B2S3 (P3_121, no. 152) was studied in LDA, where its E_form equals -0.37 eV per atom. Experimentally, B2S3 (phase not stated) has a formation enthalpy of -240.6 kJ/mol (298 K).

Within GGA-PBEsol, Hf7Rh6 (R-3m, no. 166) is found to have an E_form of -0.72 eV per atom.

ordered NbSe0.75S1.25 (Cm, no. 8) (Cm order with 58% unlike pairs) was studied in rVV10, where its E_form equals -1.01 eV per atom.

HgPb2SnTe4 (P2/m, no. 10) was studied in optB88-vdW (remark: doubtful: it includes the strain energy of another functional's geometry), where its E_form equals -0.32 eV per atom.

Within r²SCAN, GeMo3Nb3Si (R3, no. 146) is found to have an E_form of -0.39 eV per atom.

Within LDA, SbTa5 (P2/m, no. 10) is found to have an E_form of -0.03 eV per atom.

Within vdW-DF-cx, Co4Rh (I4/m) (remark: doubtful: it includes the strain energy of another functional's geometry) is found to have an E_form of 0.07 eV per atom.

Bi2Ge2Te5 (P1, no. 1) (P1 order with 44% unlike pairs) was studied in LAK (remark: doubtful: it includes the strain energy of another functional's geometry), where its E_form equals 0.00 eV per atom. Experiment gives Bi2Ge2Te5 (P-3m1) a formation enthalpy of -210 kJ/mol (powder, 298 K, EMF of concentration cells).

AlAuCa (Pnma, no. 62) was studied in MACE-MPA-0 (machine-learned potential), where its E_form equals -0.69 eV per atom.

Within r²SCAN, GeSnS2Te2 (P-3m1) (remark: doubtful: it includes the strain energy of another functional's geometry) is found to have an E_form of -0.03 eV per atom.

Within SCAN+rVV10, Hf4Zr2InBi2 (Amm2) is found to have an E_form of -0.32 eV per atom.

C6Cl4S4 (P2_1/c, no. 14) was studied in r2SCAN+rVV10, where its E_form equals 0.11 eV per atom.